PBEsol predicts that monoclinic InAlNSb in P2_1/m has a density of states within about 0.2 eV of the Fermi energy of 0.186 states/eV per atom, a GH of 23.18 GPa, a Young's modulus E in the Hill approximation of 60.62 GPa, a polycrystalline Poisson's ratio ν (Hill average) of 0.308, a polycrystalline longitudinal sound velocity of 3.686 km s⁻¹ and a shear sound speed (polycrystalline) of 1.943 km s⁻¹.
PBEsol gives tetragonal Ag4In3 in I4/mmm (at 10 gigapascals) (remark: doubtful) a density of states within about 0.2 eV of the Fermi energy of 0.260 states/eV per atom.
HISS predicts that cubic Ca6Tl2O in Fm-3m has a density of states within about 0.2 eV of the Fermi energy of 0.860 states/eV per atom, an elastic constant C11 of 7.69 GPa, an elastic constant C12 of 48.89 GPa and an elastic constant C44 of 36.85 GPa.
r2SCAN gives Ru5CoPd3Pt in Pmm2 (remark: doubtful) a density of states within about 0.2 eV of the Fermi energy of 1.230 states/eV per atom, a spin polarisation of the electronic states near the Fermi level of 3.08 % and a largest local magnetic moment (spin contribution) of 1.910 μB.
WC predicts that tetragonal FePt2Ni in P4/mmm ((001)-plane biaxial strain: -1.5%) has a density of states within about 0.2 eV of the Fermi energy of 0.853 states/eV per atom, a ⟨vF⟩ of 3.313 10⁵ m/s, a spin polarisation of the electronic states near the Fermi level of -54.88 % and a largest local magnetic moment (spin contribution) of 3.202 μB.
PBEsol predicts that rhombohedral FePt3Ni3 in R3m has a density of states within about 0.2 eV of the Fermi energy of 1.275 states/eV per atom, a spin polarisation of the electronic states near the Fermi level of -56.37 % and a largest local magnetic moment (spin contribution) of 2.777 μB.
r2SCAN predicts that tetragonal Pb3HgTe4 in P4/mmm has a density of states within about 0.2 eV of the Fermi energy of 0.363 states/eV per atom.
HSE06 gives rhombohedral NbSnPtSe6 in R3 (in the NbSnPtS6 lattice) a density of states within about 0.2 eV of the Fermi energy of 0.369 states/eV per atom.
HSE06 gives Co2PtPdSi2 in P-4m2 a density of states within about 0.2 eV of the Fermi energy of 0.281 states/eV per atom.
LAK gives tetragonal ScNbRuIn in P4mm a density of states within about 0.2 eV of the Fermi energy of 0.723 states/eV per atom and a ⟨vF⟩ of 2.576 10⁵ m/s.
WC predicts that LaO2 in P42/mnm (remark: doubtful: a missing or small moment may come from starting with too little spin, or none) has a density of states within about 0.2 eV of the Fermi energy of 0.299 states/eV per atom and an energy difference ΔE with respect to the C2/m phase of 461.4 meV/atom.
PBEsol gives rhombohedral Hf2GaC in R3m (at 6 gigapascals) (remark: doubtful: the average over energy may be far from the value at the Fermi level itself, and can even change the other way) a density of states within about 0.2 eV of the Fermi energy of 0.279 states/eV per atom.
HSE06 gives rhombohedral W2CoCuAl4 in R-3m a density of states within about 0.2 eV of the Fermi energy of 0.390 states/eV per atom.
r2SCAN+D3(BJ)-ATM predicts that tetragonal Zr3Se2 in I4/mmm has a density of states within about 0.2 eV of the Fermi energy of 0.314 states/eV per atom.
SCAN gives orthorhombic RhNiAgIr3 in Amm2 a density of states within about 0.2 eV of the Fermi energy of 1.268 states/eV per atom.
PBEsol gives cubic HfCu4Zn in F-43m (-0.5% uniaxial strain parallel to [110]) a density of states within about 0.2 eV of the Fermi energy of 0.195 states/eV per atom, a strain energy of 0.216 meV/atom and an axial stress under uniaxial loading (tensile positive) of -0.993 GPa.
PBEsol gives AlCo in Pnma a density of states within about 0.2 eV of the Fermi energy of 0.896 states/eV per atom, a GH of 49.12 GPa, a Young's modulus E in the Hill approximation of 134.8 GPa, a polycrystalline Poisson's ratio ν (Hill average) of 0.373, a polycrystalline longitudinal sound velocity of 6.296 km s⁻¹ and a shear sound speed (polycrystalline) of 2.836 km s⁻¹. As measured, AlCo (Pm-3m) has a Young's modulus of 300 GPa.
HSE03 predicts that tetragonal TmMn2Ge2 in I4/mmm ((110)-plane biaxial strain: -1.5%) has a density of states within about 0.2 eV of the Fermi energy of 0.366 states/eV per atom, a spin polarisation of the electronic states near the Fermi level of -18.95 % and a largest local magnetic moment (spin contribution) of 3.501 μB. Measurements on unstrained TmMn2Ge2 (I4/mmm) find an ordered moment of 6.63 μB (polycrystal, for Tm, 2 K, neutron powder diffraction).
LDA gives tetragonal FePtPdMn in I-4m2 a density of states within about 0.2 eV of the Fermi energy of 0.849 states/eV per atom, a ⟨vF⟩ of 2.665 10⁵ m/s, a spin polarisation of the electronic states near the Fermi level of 43.41 % and a largest local magnetic moment (spin contribution) of 3.236 μB.
revTPSS gives orthorhombic Ta3W2Mo3 in Pmmm ((001)-plane biaxial strain: +2%) a density of states within about 0.2 eV of the Fermi energy of 0.534 states/eV per atom.
r2SCAN gives rhombohedral Co3CuAl3 in R3m (-1.5% uniaxial strain parallel to [0001]) a density of states within about 0.2 eV of the Fermi energy of 0.557 states/eV per atom, a spin polarisation of the electronic states near the Fermi level of -46.57 % and a largest local magnetic moment (spin contribution) of 1.992 μB.
EV93 predicts that V in Im-3m has a density of states within about 0.2 eV of the Fermi energy of 1.762 states/eV per atom and a ⟨vF⟩ of 3.942 10⁵ m/s.
BEEF-vdW predicts that monoclinic Au2AgCu2Sn2 in C2/m (remark: doubtful) has a density of states within about 0.2 eV of the Fermi energy of 0.318 states/eV per atom.
AM05 gives TiNiSi2 in P4/mmm a density of states within about 0.2 eV of the Fermi energy of 0.487 states/eV per atom and a ⟨vF⟩ of 4.159 10⁵ m/s.
PBEsol predicts that Heusler MnCo2Si has a density of states within about 0.2 eV of the Fermi energy of 0.302 states/eV per atom, a ⟨vF⟩ of 5.132 10⁵ m/s, a spin polarisation of the electronic states near the Fermi level of 97.57 % and a largest local magnetic moment (spin contribution) of 2.932 μB. Experimentally, it has an ordered moment of 3.6 μB (L21, for Mn).
r2SCAN+rVV10 predicts that trigonal Mo2TiSe3Te3 in P3m1 has a density of states within about 0.2 eV of the Fermi energy of 0.486 states/eV per atom.
optPBE-vdW gives tetragonal Rh8Ga in I4/mmm (in the Mn8Ga lattice) a density of states within about 0.2 eV of the Fermi energy of 1.107 states/eV per atom.
PBEsol gives orthorhombic MgZrPt4Ga2 in Amm2 ((001)-plane biaxial strain: +3%) a density of states within about 0.2 eV of the Fermi energy of 0.369 states/eV per atom, a strain energy of 17.81 meV/atom and a mean in-plane stress σ∥ (positive = tensile) of 5.807 GPa.
r2SCAN predicts that orthorhombic Y4PtGa3 in Imm2 (at 1.5 gigapascals) has a density of states within about 0.2 eV of the Fermi energy of 0.612 states/eV per atom.
r2SCAN predicts that CrV2MoN4 in P-3m1 has a density of states within about 0.2 eV of the Fermi energy of 0.355 states/eV per atom.
r2SCAN gives Ni2VSi in Pmc21 a density of states within about 0.2 eV of the Fermi energy of 0.700 states/eV per atom.
GAM gives Hf2AlO in P63/mmc a density of states within about 0.2 eV of the Fermi energy of 0.489 states/eV per atom.